DFT results

* Ti2MoCoIr2Si3 [Amm2]: TM N(E) within ~0.4 eV of E_F 0.717 states/eV per atom
* Ru2Co4Cu [P3m1], Al substituting for Co (site 6 of 8), 12.5% Al: vdW-DF N(E) within ~0.4 eV of E_F 1.034 states/eV per atom, spin polarization around the Fermi energy -29.42 %, net spin magnetisation per cell 10.02 Bohr magnetons, maximum atom-resolved spin moment 1.649 Bohr magnetons
* Ni31Si12 [P321], neutral Ni vacancy (site 2 of 8), 43-atom cell, Si-rich: PET-OMat-S (machine-learned potential) formation enthalpy 0.7 eV
* Sc5Pd2Au [I4/mcm], Hf incorporated on the Sc sublattice (HfSc) (12-fold site), 1 out of 20: r²SCAN unit-cell parameter a 7.256 Å, lattice parameter c 12.25 Å, average distance from the impurity site to the 12 nearest atoms 3.130 Å, per-atom volume change ΔV/V_0 -0.244 %
* AuBiAs [P213], (001) slab, d_slab = 6.6 Å: r²SCAN ionization potential 4.7 eV
* Hf2FeCu [P4/mmm]: HSE12 N(E) within ~0.2 eV of E_F 0.504 states/eV per atom, spin polarization around the Fermi energy -20.72 %, maximum atom-resolved spin moment 2.081 Bohr magnetons
* ScAsTe, film, in (010) orientation,, ~8 Å thick, indexed on the ordered crystal's axes, outermost As replaced by P: HSEsol electron affinity (EA) 4.2 eV
* Fe14CoGe [Cmmm], neutral Fe vacancy (VFe) (site 1 of 6), 32-site supercell: PBEsol+DMFT largest long-lived d-shell local moment in the paramagnetic state 1.918 Bohr magnetons, highest instantaneous on-site magnetic moment of the d electrons 2.399 Bohr magnetons
* LiAuH2 [R-3m]: r2SCAN+D3(BJ)-ATM hole effective mass m_h* harmonically averaged over directions 0.115 m_e
* Mo2Al [P-3m1], (10-11) slab, d_slab = 4.4 Å: HSE06 calculated band gap 0.0 eV
* CsKMg2Sb2 [P4mm]: r²SCAN electron effective mass 0.30 m_e
* HfSnS4 [P21/m], freestanding sheet, 2L: TASK ionization potential 7.1 eV
* KNaZnSe2 [C2/c], (001) slab, d_slab = 5.4 Å: HSE06 calculated band gap 2.8 eV
* Ag2HgBr4 [I-42m]: HSE06 calculated direct band gap 2.535 eV
* Pb4Sn2S2Te3Se [Cm]: SevenNet-l3i5 (machine-learned potential) volume per atom 31 A^3/atom
* HgZnSeTe [Pmn21], (100) surface, 8.5 Å film: N12-SX (remark: doubtful: this k-mesh is coarse for a metal) ionization potential 5.5 eV
* GeS (germanium monosulfide) [R3m], (11-20) slab, d_slab = 5.6 Å: HSE06@PBE ionization potential 4.9 eV [observed: GeS (orthorhombic (GeS-type, Pnma)): ionisation energy = 5.7 eV (photoemission)]
* AuCuIn2Te4 [C2]: PET-OMat-S (machine-learned potential) volume per atom 33 A^3/atom
* Ta3Al [Cmcm]: optB88-vdW (remark: doubtful: it includes the strain energy of another functional's geometry) formation enthalpy -0.1 eV atom⁻¹ [observed: Ta3Al (phase not stated): formation enthalpy = -37.2 kJ/mol, or -0.0964 eV/atom (298 K, Knudsen effusion mass spectrometry)]
* InGa2AlSb4 [P-42m], Hg incorporated on the Ga sublattice (HgGa), 1 out of 8: LDA calculated HOMO-LUMO energy gap ΔE_HL 0.000 eV
* Mn2CoBi3S6 [C2/m]: PBEsol volume per atom 20 A^3/atom
* TiMo2Si2C5 [R3m], W incorporated on the Ti sublattice (WTi), 1 out of 4: HSE06 energy of substitution 1.2 eV
* Hf2Ni4ZnIn [P-3m1], (10-10) slab, d_slab = 3.6 Å: r²SCAN work function φ 3.8 eV
* Ti5NbNi6Ag3 [Cm], distant pair: PET-OMAD-S (machine-learned potential) (remark: doubtful) defect–defect interaction energy (negative if attractive) -0.011 eV
* AuAg4Al [Cmmm], (010) slab, d_slab = 18.8 Å: r2SCAN+SOC (remark: doubtful: the k-mesh, or the interpolation on it, may be too coarse) work function φ 4.3 eV
* Y2Pd2In [P4/mbm]: r2SCAN+SOC (remark: doubtful) N(E) within ~0.2 eV of E_F 0.443 states/eV per atom
* Mg2Zr2Zn, (001) film, about 10 Å thick (on the ordered crystal's own axes), with Cd for the outermost Mg: HISS+SOC N(E) within ~0.2 eV of E_F 0.479 states/eV per atom
* MgSnN2 (magnesium tin nitride) [I-42d]: TPSS hole effective mass m_h* harmonically averaged over directions 0.346 m_e
* BaScP2O8 [P-3m1], Se incorporated on the P sublattice (SeP), 1 out of 6: HSE06 (remark: doubtful: it includes the strain energy of another functional's geometry) energy of substitution 4.0 eV
* Ba2Pt6GaAs [R-3m], (11-20) slab, d_slab = 10.0 Å: BEEF-vdW calculated band gap 0.0 eV
* CaNi4Si6 [I-42m], (001) surface, 8.4 Å film: PBEsol surface energy per unit area 1.3 J/m²
* Sr3BiS4 [I4/mmm], neutral S vacancy (VS) (next to 1 Bi and 5 Sr), 32-site supercell: r2SCAN+SOC N(E) within ~0.4 eV of E_F 0.216 states/eV per atom